DFT results

Compound  Space group  Case  Theory  Remark  Result  experimental value
Ti5Mg3  Cmmm, orthorhombic  -  PET-OMAD-S (machine-learned potential)  -  incompressibility 78 GPa  -
KMnBr6  R-3, rhombohedral  lattice fixed to that of KReBr6  r²SCAN  -  electronic density of states near the Fermi level (within about 0.2 eV) 0.848 states/eV per atom; spin polarization near the Fermi level -52.62 %; highest spin moment of any atom 3.164 μ_B  -
YTiAu6  P1  P1 order with 50% unlike pairs  r²SCAN  -  density 14.90 g cm⁻³; average nearest-neighbor distance 2.824 Å; unit-cell parameter a 6.937 Å; lattice parameter b 7.773 Å; c 9.272 Å  -
MoAg  Pm-3m, cubic  -  LDA  -  heat of formation 0.93 eV/atom  -
Sb2O3  Pccn  -1.5% uniaxial strain along [001]  PET-MAD-S 1.6 (machine-learned potential)  -  mean atomic volume 16.5 Å³ per atom  unstrained Sb2O3 (Pccn): volume = 16.56 Å³/atom (diffraction)
AsNiO3  Pnma, orthorhombic  -  r²SCAN  not the ground state; doubtful: the cells may be in different spin or electronic states, so their differences needn't come from the stated change  heat of formation -1.13 eV/atom  -
PbHgTe2  P4/mmm  -  vdW-DF2  -  mean atomic volume 37.1 Å³ per atom  -
TaW3C2N2  Cm, monoclinic  -  PET-MAD-S 1.6 (machine-learned potential)  without LO-TO splitting  maximum zone-center phonon frequency (no LO-TO splitting) 587 cm^-1  -
PtSeBr  C2/m, monoclinic  -  HSE06  -  calculated minimum direct band gap 2.110 eV  -
LaYO3  Imma  -1% biaxial strain in the (100) plane  HSE06  -  largest La–ligand distance in the first coordination shell 2.455 Å; (100) out-of-plane strain 0.814 %  -
AuAlS2  P4_2/m, tetragonal  -  PET-MAD-S 1.6 (machine-learned potential)  -  elastic stiffness constant C44 6.69 GPa; ν_VRH 0.252; longitudinal sound speed in the polycrystalline material 2.272 km/s; aggregate shear-wave velocity VS 1.308 km/s; ΘD (elastic) 145.4 K  -
La2TaPt4Si3  P-4m2  -  HSE06  -  electronic density of states near the Fermi level (within about 0.2 eV) 0.480 states/eV per atom  -
CsCl-type YSb  Pm-3m  -  MS-PBEl  -  mean atomic volume 27.3 Å³ per atom  YSb (Fm-3m): volume = 29.28 Å³/atom (diffraction)
BaLa2SnO6  R-3, rhombohedral  -  GW (G0W0 from HSE06)  -  calculated minimum direct band gap 6.022 eV  -
Fe2AgGa3  P4/mmm, tetragonal  non-spin-polarized  HSE06  -  mean atomic volume 13.3 Å³ per atom  -
BaZn2As2  P-3m1  +2% biaxial strain in the (0001) plane  optB88-vdW  -  mean atomic volume 25.2 Å³ per atom  unstrained BaZn2As2 (Pnma): volume = 23.19 Å³/atom (diffraction)
LaCo2Ga  P6_3/mmc, hexagonal  -  PBEsol  -  net spin moment 0.19 μ_B/atom  -
ZrPd2Ga  Fm-3m, cubic  -  HSE06  doubtful: it includes the strain energy of another functional's geometry  heat of formation -0.89 eV/atom  -
Ruddlesden–Popper La3Co2O7  -  -  HSE06  doubtful: it includes the strain energy of another functional's geometry  heat of formation -2.67 eV/atom  -
NbMo3Co3  P-6m2, hexagonal  -2.25% strain along [11-20], no Poisson relaxation  HSE06  -  calculated E_gap 0.00 eV  -
Mn2CoMg  F-43m, cubic  -  MACE-MPA-0 (machine-learned potential)  not the ground state; without LO-TO splitting  maximum zone-center phonon frequency (no LO-TO splitting) 312 cm^-1  -
MnCo2Ge  Fm-3m  -2% biaxial strain in the (111) plane  PBEsol+DMFT  -  maximum long-time d-shell magnetic moment in the paramagnetic phase 3.311 μ_B; largest instantaneous d-electron local moment 3.507 μ_B  -
Fe3Co6Ni2Pd4  Cm, monoclinic  ordered Cm structure with 33% unlike-atom pairs  HSEsol  -  calculated E_gap 0.00 eV  -
Cs2BaCd2Se4  C2/m  -  HSE06  -  heat of formation -1.32 eV/atom  -